thortveitite-type In2Ge2O7 [C2/m] by DFT-LDA -> volume 12.7 Å³ per atom; vs measured: volume = 12.73 Å³/atom (300 K, diffraction)